Computed values

compound; symmetry; case; theory; remark; result; observed
Bi3S3O2; I4/mmm; -; r2SCAN+D3(BJ); -; "lattice constant a 3.935 Å; lattice constant c 42.39 Å; density 7.639 g/cm³; mean distance to the nearest neighbour 2.402 Å"; a = 3.967, c = 41.285 Å (diffraction)
HfVNb₂N₂; No. 38; -; PBEsol+DMFT; -; computed band gap 0.00 eV; -
Cu₄Si; No. 87; -; r²SCAN; -; density of states within about 0.2 eV of the Fermi level 0.245 states/eV per atom; -
Ba₂MgSeO₆; No. 225; -; LDA; doubtful: it includes the strain energy of another functional's geometry; formation energy -2.49 eV/atom; -
LiZr₂Mo; No. 123; -; PET-OMat-S (machine-learned potential); -; bulk modulus 58 GPa; -
Cu₅PO₄Te; No. 129; -; HSE; -; volume 13.6 Å³/atom; -
Ba₂AgAuIn; No. 59; -; r²SCAN; -; "density of states within about 0.4 eV of the Fermi level 0.581 states/eV per atom; energy relative to the Pmmm order -3.975 meV/atom"; -
Nb₂V₂CN₃; No. 65; -; MACE-MPA-0 (machine-learned potential); without LO-TO splitting; highest zone-center phonon 650 cm-1; -
trigonal BaSi2; P-3m1; -; rSCAN; -; "density of states within about 0.2 eV of the Fermi level 0.286 states/eV per atom; mean Fermi velocity 5.816 10⁵ m/s"; -
Ta₃Mo₅; No. 44; -; GGA-PBEsol; -; formation energy -0.15 eV/atom; -
Sn₂TiSe₆; No. 162; -; SCAN+rVV10; -; computed band gap 0.00 eV; -
La₃FeO₆; No. 36; ferromagnetically ordered; WC; doubtful: it includes the strain energy of another functional's geometry; formation energy -2.95 eV/atom; -
beta-InSe; No. 194; initial symmetry P63/mmc; HSE06+D3(BJ); -; computed band gap 1.22 eV; band gap = 1.34 eV (12 K, photoluminescence)
KInMo₂O₈; No. 164; -; HSE06+BSE; -; "binding energy of the lowest direct exciton 2.412 eV; energy of the lowest bright exciton 4.018 eV; refractive index at 589 nm with excitons 1.828"; -
Tl2PdSe2; Immm; on the lattice of K2PdSe2; r²SCAN; -; density of states within about 0.2 eV of the Fermi level 0.096 states/eV per atom; -
Ti₂AlN MAX phase; -; biaxially strained by +1.5% in the (11-20) plane; GGA-PBEsol; -; computed band gap 0.00 eV; unstrained Ti2AlN (MAX phase, P63/mmc): band gap = 0 eV (a metal, no gap)
TiVO₄; No. 109; +2% uniaxial strain parallel to [100]; HSE; -; magnetic moment 0.17 μB/atom; -
Sn₂Cr₃S₈; No. 12; -; MACE-MPA-0 (machine-learned potential); without LO-TO splitting; highest zone-center phonon 293 cm-1; -
ZnSnSb₂; No. 122; biaxially strained by -1% in the (110) plane; GGA-PBEsol; -; "energy relative to the unstrained cell 1.808 meV/atom; mean in-plane stress, positive in tension -0.956 GPa"; -
BaZrIrAl; F-43m; -; WC; doubtful: the cell is unstable against strain in DFT; "elastic constant C11 140.7 GPa; elastic constant C12 87.76 GPa; elastic constant C44 -19.48 GPa"; -
CsBe4As3; P4/mmm; -3% uniaxial strain along [001]; r²SCAN; -; "hole mass (harmonic mean over directions) 0.277 m_e; energy relative to the unstrained cell 4.033 meV/atom; uniaxial stress, positive in tension -2.240 GPa"; -
MgZnSnO4; Cm; -; r2SCAN+rVV10; -; computed smallest direct gap 2.361 eV; -
Bi₂Te₃; No. 164; biaxially strained by -1% in the (0001) plane; GLLB-SC; -; computed smallest direct gap 1.338 eV; unstrained Bi2Te3 (R-3m): smallest direct gap = 0.18 eV
C₂H₁₈CdN₂O₁₂S₂; No. 2; biaxially strained by +1.6% in the (001) plane; HSE06+D3; -; longest distance from O to its first shell of neighbours 1.481 Å; -